Computed values

| Compound | Space group | Case | Functional | K_0 [GPa] | expt. |
|---|---|---|---|---|---|
| AgNbO3 | Fd-3m | - | DFT-r2SCAN | 134 | - |
| rock-salt TiC | - | - | MACE-MPA-0 (machine-learned potential) | 275 | bulk modulus = 241 GPa (single crystal, 298 K) |
| CuBr | Fm-3m | - | GFN1-xTB (tight binding) | 68 | CuBr (F-43m): bulk modulus = 36.6 GPa (powder, high-pressure neutron diffraction) |
| Zn2PI | P3m1 | - | DFT (LDA) | 43 | - |
| fcc Ir | - | - | DFT-PBEsol | 388 | bulk modulus = 339 GPa (fcc, high-pressure powder XRD) |
| CdGeO₃ | R-3c | - | DFT-PBEsol | 198 | - |
| ordered Sn₀.₂₅Si₀.₇₅O₂ | C2 | - | DFT-PBEsol | 10 | - |
| Cd₂BeS₂Se | P3m1 | - | DFT-PBE | 55 | - |
| NaCuNb₂O₆ | R3 | - | MACE-MPA-0 (machine-learned potential) | 128 | - |
| B1 KCl | - | - | r2SCAN+rVV10 | 21 | bulk modulus = 17.4 GPa (ultrasonic) |
| ScCu₂InO₄ | C2/m | - | MACE-MPA-0 (machine-learned potential) | 118 | - |
| BeY3PS4 | P-43m | - | DFT-PBE | 75 | - |
| GeTiO3 | Pm-3m | - | DFT-PBE | 182 | - |
| LaS | Fm-3m | on the lattice of LuS | SevenNet-l3i5 (machine-learned potential) | 188 | unstrained LaS (fcc, Fm-3m): bulk modulus = 83 GPa |
| rock-salt GeC | - | - | DFT-PBEsol | 181 | - |
| CSi₃ | P-4m2 | - | GFN1-xTB (tight binding) | 129 | - |
| VWN₂ | Pmm2 | - | PET-OMat-S (machine-learned potential) | 355 | - |
| Sr₂H₂ClBr | P4mm | - | SevenNet-l3i5 (machine-learned potential) | 31 | - |
| Re₃As₂S₃ | P-62m | - | PET-OMAD-S (machine-learned potential) | 174 | - |
| InGaAsSb | R3m | - | PET-MAD-S 1.6 (machine-learned potential) | 51 | - |
| ZrMoSi₂ | Pmmm | - | PET-OMAD-S (machine-learned potential) | 161 | - |
| ScInAl₂N₄ | P4/mmm | - | PET-OMat-S+D3(BJ) (machine-learned potential) | 209 | - |
| Al | Fm-3m | started as fcc | revPBE+D3(BJ) | 94 | bulk modulus = 77 GPa (approximate value) |
| In3BN4 | Cmc21 | - | PET-OMat-S+D3(BJ) (machine-learned potential) | 150 | - |